First-principles data

K10Be4O9 (P-1) by r2SCAN shifted to the HSE06 gap → refractive index at 39° from [001] at a wavelength of 589 nm 1.65, refractive index at 589 nm in a direction 34° from the a axis 1.65, refractive index at 55° from [001] at a wavelength of 589 nm 1.66
C11H12N2O3S (P-1) by r2SCAN+rVV10 shifted to the HSE06 gap → refractive index at 589 nm in a direction 22° from the a axis 1.57, principal refractive index at 589 nm (4° from b) 1.94, refractive index approximately perpendicular to (001) at a wavelength of 589 nm 1.98
BiGa2Al(BO3)4 (C2) by r2SCAN shifted to the HSE06 gap → refractive index at 589 nm in a direction 49° from the a axis 1.85, index of refraction for b-polarized light (589 nm) 1.93, refractive index at 26° from [001] at a wavelength of 589 nm 1.93
Ba4Pd3O9 (P1) by r2SCAN shifted to the HSE06 gap → principal refractive index at 589 nm (8° from b) 2.31, refractive index approximately perpendicular to (001) at a wavelength of 589 nm 2.32, index of refraction along a at a wavelength of 589 nm 2.56
Co2Ti3Sb(PO4)6 (P1) by r2SCAN+U shifted to the HSE06 gap → principal refractive index at 589 nm (55° from b) 1.89, refractive index at 45° from [001] at a wavelength of 589 nm 1.90, refractive index at 589 nm in a direction 25° from the a axis 1.93
Sr2LaUS6 (P2_1/c) by r2SCAN+rVV10 shifted to the HSE06 gap → refractive index at 589 nm in a direction 6° from the a axis 2.46, refractive index approximately perpendicular to (001) at a wavelength of 589 nm 2.48, index of refraction for b-polarized light (589 nm) 2.50
NiSO4 (Cmcm) by r2SCAN+U shifted to the HSE06 gap → index of refraction along a at a wavelength of 589 nm 1.74, index of refraction for b-polarized light (589 nm) 1.75, index of refraction along c at a wavelength of 589 nm 1.77; vs experiment: refractive index = 1.723 (powder, at 589 nm, greatest principal value, grain immersion in white light)
KMgCo2Cl8 (P-1) by r2SCAN+U+rVV10 shifted to the HSE06 gap → refractive index at 35° from [001] at a wavelength of 589 nm 1.44, refractive index at 589 nm in a direction 10° from the a axis 1.68, principal refractive index at 589 nm (41° from b) 1.85
PbZnSn2Cl8 (P-1) by r2SCAN shifted to the HSE06 gap + SOC → principal refractive index at 589 nm (37° from b) 2.19, refractive index at 589 nm in a direction 32° from the a axis 2.23, refractive index at 28° from [001] at a wavelength of 589 nm 2.37
RbEuAsS3 (P21/c) by r2SCAN+rVV10 shifted to the HSE06 gap → refractive index at 589 nm nearly normal to the bc plane 2.50, refractive index at 7° from [001] at a wavelength of 589 nm 2.82, index of refraction for b-polarized light (589 nm) 2.93
Sr2Si2O5(OH)2·H2O (Fdd2) by r2SCAN shifted to the HSE06 gap → index of refraction along a at a wavelength of 589 nm 1.60, index of refraction for b-polarized light (589 nm) 1.61, index of refraction along c at a wavelength of 589 nm 1.61
NaAgC2 (P4/mmm) by r2SCAN shifted to the HSE06 gap → no(589 nm) 1.93, index of refraction along c at a wavelength of 589 nm 2.38
Sr2MgTe3 (Pnma) by r2SCAN+rVV10 shifted to the HSE06 gap → index of refraction along a at a wavelength of 589 nm 2.63, index of refraction for b-polarized light (589 nm) 2.58, index of refraction along c at a wavelength of 589 nm 2.63
FrAgF5 (Immm) by r2SCAN shifted to the HSE06 gap → index of refraction along a at a wavelength of 589 nm 0.18, index of refraction for b-polarized light (589 nm) 1.94, index of refraction along c at a wavelength of 589 nm 1.93
SiTe (C2) by r2SCAN+rVV10 shifted to the HSE06 gap → index of refraction for b-polarized light (589 nm) 1.63, refractive index at 37° from [001] at a wavelength of 589 nm 3.34, refractive index at 589 nm in a direction 17° from the a axis 3.44
B17H17S2 (P-1) by r2SCAN+rVV10 shifted to the HSE06 gap → refractive index at 27° from [001] at a wavelength of 589 nm 1.94, refractive index at 589 nm in a direction 18° from the a axis 1.97, refractive index n for 589 nm light polarised nearly perpendicular to (010) 2.07
Sr2Ca2Mn3TiO12 (Pm) by r2SCAN+U shifted to the HSE06 gap → index of refraction along a at a wavelength of 589 nm 2.75, index of refraction for b-polarized light (589 nm) 2.82, index of refraction along c at a wavelength of 589 nm 2.84
Fr2YbI4 (I4/mmm) by r2SCAN+rVV10 shifted to the HSE06 gap → no(589 nm) 1.82, index of refraction along c at a wavelength of 589 nm 1.79
CuAs3O8 (C2/m) by r2SCAN shifted to the HSE06 gap → refractive index at 34° from [001] at a wavelength of 589 nm 1.24, index of refraction for b-polarized light (589 nm) 1.83, refractive index at 589 nm in a direction 42° from the a axis 2.52
CsRbK2OCl2 (I4mm) by r2SCAN+rVV10 shifted to the HSE06 gap → no(589 nm) 1.61, index of refraction along c at a wavelength of 589 nm 1.72
BiNiIrO6 (P4_2nm) by r2SCAN+U shifted to the HSE06 gap → no(589 nm) 3.93, index of refraction along c at a wavelength of 589 nm 3.99
SmTbO2Se (P3m1) by r2SCAN shifted to the HSE06 gap → no(589 nm) 2.32, index of refraction along c at a wavelength of 589 nm 2.35
C8H6Br2CuN2 (C2/m) by r2SCAN+rVV10 shifted to the HSE06 gap → refractive index at 589 nm in a direction 34° from the a axis 1.94, index of refraction for b-polarized light (589 nm) 2.14, refractive index at 52° from [001] at a wavelength of 589 nm 2.23
t-sodium thiophosphate by r2SCAN shifted to the HSE06 gap → no(589 nm) 2.10, index of refraction along c at a wavelength of 589 nm 2.09
K2ScNpSe4 (P2/m) by r2SCAN+rVV10 shifted to the HSE06 gap → refractive index approximately perpendicular to (001) at a wavelength of 589 nm 2.35, refractive index at 589 nm in a direction 3° from the a axis 3.08, index of refraction for b-polarized light (589 nm) 3.19
Ba2YCu5S6 (C2/m) by r2SCAN shifted to the HSE06 gap → refractive index at 589 nm in a direction 18° from the a axis 2.76, refractive index at 20° from [001] at a wavelength of 589 nm 2.85, index of refraction for b-polarized light (589 nm) 2.86
CaPd2F8 (C2/m) by r2SCAN shifted to the HSE06 gap → refractive index along a* (λ = 589 nm) 1.75, index of refraction for b-polarized light (589 nm) 1.78, index of refraction along c at a wavelength of 589 nm 2.47
Li2VSiO5 (P4/nmm) by r2SCAN+U shifted to the HSE06 gap → no(589 nm) 1.77, index of refraction along c at a wavelength of 589 nm 1.90
Sr2La6Cu3TiO16 (Cmmm) by r2SCAN shifted to the HSE06 gap → index of refraction along a at a wavelength of 589 nm 2.24, index of refraction for b-polarized light (589 nm) 2.05, index of refraction along c at a wavelength of 589 nm 2.22
NaLi2Fe(CO3)(PO4) (P2_1) by r2SCAN+U shifted to the HSE06 gap → index of refraction for b-polarized light (589 nm) 1.59, refractive index at 589 nm in a direction 36° from the a axis 1.66, refractive index at 30° from [001] at a wavelength of 589 nm 1.68
Sr2ScInTe5 (Cmc2_1) by r2SCAN+rVV10 shifted to the HSE06 gap → index of refraction along a at a wavelength of 589 nm 3.50, index of refraction for b-polarized light (589 nm) 3.23, index of refraction along c at a wavelength of 589 nm 3.52
LaCm3(PO4)4 (Cm) by r2SCAN shifted to the HSE06 gap → refractive index at 41° from [001] at a wavelength of 589 nm 1.73, index of refraction for b-polarized light (589 nm) 1.74, refractive index at 589 nm in a direction 49° from the a axis 1.80